Compound; Symmetry; Case; experiment; Method; Remark; Result
D022 TaGa₃; -; -; a = 3.79, c = 8.94 Å (diffraction); DFT-PBE; -; "ρ 10.03 g cm⁻³; avg. NN distance r_NN 2.715 Å; cell parameter a 3.840 Å; length of lattice vector c 8.765 Å; mean bond length between the Ga site and its 12 nearest neighbours 2.847 Å"
ScLuO₃; R3̄c; -; -; SevenNet-l3i5+D3(BJ) (machine-learned potential); -; compression modulus 137 GPa
B2 PtAl; -; -; -; rev-vdW-DF2; -; volume 14.6 Å3/atom
Zn₂STe; R3m; -; -; HSE06@PBE; -; computed minimum vertical band gap 1.149 eV
GeSi3O8; Immm; +4.5% shear strain between [010] and [100]; -; rigid-ion Morse (force field); -; "E(ε) − E(0) 9.607 meV per atom; tangential stress 7.977 GPa"
InPS4; I-4; +1% uniaxial strain along [100]; -; DFT (LDA); doubtful; orientationally averaged effective hole mass (harmonic average) 0.917 mₑ
Ti4NbN5; R-3m; -0.8% uniaxial strain along [0001]; -; GFN1-xTB (tight binding); -; "E(ε) − E(0) 0.464 meV per atom; uniaxial tensile stress (negative in compression) -2.199 GPa"
Ce₂SnS₅; Pbam; -; ordered moment = 1.15 μB (for Ce, in the basal plane, 1.8 K, SQUID magnetometry); DFT-PBEsol; -; highest spin magnetic moment among all atomic sites 0.605 Bohr magnetons
ZrPtCo₅Ge₆; Cmm2; -; -; SCAN; -; average DOS within approximately ±0.4 eV of the Fermi level 0.505 states/eV per atom
PtCuAl₄; P4/mmm; -; -; DFT-r2SCAN; -; volume 16.7 Å3/atom
TiNiP2S6; C2; -; -; rev-vdW-DF2; -; computed minimum vertical band gap 0.392 eV
Hg₃SeTe₂; I4̄m2; -; -; DFT (LDA); -; "G_VRH 13.97 GPa; E_VRH 38.69 GPa; elastic stiffness constant C11 81.59 GPa; elastic stiffness constant C33 63.62 GPa; elastic stiffness constant C44 20.54 GPa; S-wave velocity of the polycrystalline material 1.311 km s⁻¹"